Simulation summary

When K3ORb3Te2 in Fmm2, #42 is calculated with r²SCAN, the volume is 36 Å³/atom.
When Mg3Y in I4/mmm, #139 is calculated with r²SCAN, the basal-plane resistivity due to electron-phonon scattering at 300 K is 27.75 μΩ-cm, the phonon-limited electrical resistivity ρc at 300 K is 19.46 μΩ-cm, the λe-ph is 0.307 and the mean free path of electrons at 300 K is 8.581 nm.
When Br5Cs2ITh in I4mm, #107 (ε_[100] = -1.6%, uniaxial) is calculated with HSE, the calculated energy gap is 4.9 eV.
We ran HSEsol on Ge2PdY in R-3m, #166 and found that its DOS within ~0.2 eV of EF is 0.263 states/eV per atom and its average electron speed at the Fermi level is 7.140 10⁵ m/s.
We ran r2SCAN+rVV10 on O6PbSnSr2 in P21/c, #14 (at p = 4 GPa) and found that its calculated smallest direct gap is 1.903 eV.
We ran PET-MAD-S 1.6 (machine-learned potential) on ordered Ti1.5Zr1.5Au in R32, #155 and found that its Hill shear modulus is 55.36 GPa, its Young's modulus E in the Hill approximation is 143.8 GPa, its elastic modulus C11 is 190.8 GPa, its elastic modulus C12 is 80.74 GPa, its elastic modulus C13 is 86.98 GPa and its elastic modulus C33 is 182.6 GPa.
When ordered InP0.8As0.2 in I-4m2, #119 is calculated with DFT-LDA, the volume is 25 Å³/atom.
In the lab, unstrained GaN (P63mc) shows a highest zone-centre phonon of 692 cm⁻¹ (300 K, inelastic x-ray scattering). We ran HISS on wurtzite GaN ([1-100]–[11-20] shear strain: +6.75%) (remark: without LO-TO splitting) and found that its highest optical phonon frequency at Γ is 744 cm-1.
When SrRu2GeAs in I4mm (+1% biaxial strain in the (001) plane) is calculated with HSE, the calculated energy gap is 0.0 eV.
We ran GGA-PBEsol on CaZn4S4Se in R3m (remark: doubtful: the cell is unstable against strain in DFT) and found that its elastic modulus C11 is 98.06 GPa, its elastic modulus C12 is 47.47 GPa, its elastic modulus C13 is 40.10 GPa, its elastic modulus C33 is 126.3 GPa and its elastic modulus C44 is -182.9 GPa.
When IrPt2 in P-3m1, #164 is calculated with HSE, the volume is 15 Å³/atom.
We ran r2SCAN-L on beta-BW (ε_[010] = +1.2%, uniaxial) and found that its DOS within ~0.2 eV of EF is 0.408 states/eV per atom, its average electron speed at the Fermi level is 6.532 10⁵ m/s, its energy relative to the unstrained structure is 1.440 meV atom⁻¹ and its uniaxial stress (+ tensile, − compressive) is 3.808 GPa.
When ordered MgS0.6Se0.4 in Cm, #8 is calculated with HSE, the calculated energy gap is 3.9 eV.
When Ni3Y2Zn in R-3m, #166 is calculated with MS1, the calculated energy gap is 0.0 eV.
We ran TASK on MgCdHgTe3 in P-4m2 and found that its calculated energy gap is 1.6 eV.
When AgPt2Sc in I4/mmm, #139 is calculated with PET-MAD-S 1.6 (machine-learned potential), the volume is 16 Å³/atom.